Simulation summary

HSE06+D3 run on C10H6S2 (space group P-1, triclinic), at 0.5 GPa finished: atomic volume = 11.1 Å³/atom [lab value: C10H6S2 (P-1) at ambient pressure: volume = 11.80 Å³/atom (298 K, diffraction)]
PET-OMat-S (machine-learned potential) run on HgAgSI (space group Pmma, orthorhombic), (001) biaxial strain, ε = +1.6% finished: atomic volume = 31.3 Å³/atom [lab value: unstrained HgAgSI (Pmma): volume = 29.06 Å³/atom (diffraction)]
DFT-PBEsol run on orthorhombic AgCNS, (001) biaxial strain, ε = +2% finished: atomic volume = 20.0 Å³/atom [lab value: unstrained AgCNS (Pnnm): volume = 20.16 Å³/atom (diffraction)]
DFT-PBEsol run on Zn6LaSc (space group P4/mmm) finished: atomic volume = 17.5 Å³/atom
AM05 run on SnZnNa2Se4 (space group I-42m, tetragonal) finished: atomic volume = 23.7 Å³/atom
DFT-HSE06 run on Al3Ga2AsSb4 (space group Cm, monoclinic), uniaxial strain ∥ [010]: +1% finished: atomic volume = 28.0 Å³/atom
rev-vdW-DF2 run on Tl4Ga3InSe8 (space group P3m1, trigonal) finished: atomic volume = 28.6 Å³/atom
DFT-PBEsol run on Co2Pt5Zr (space group I4/mmm, tetragonal), alternating spin-up and spin-down (110) planes finished: atomic volume = 14.5 Å³/atom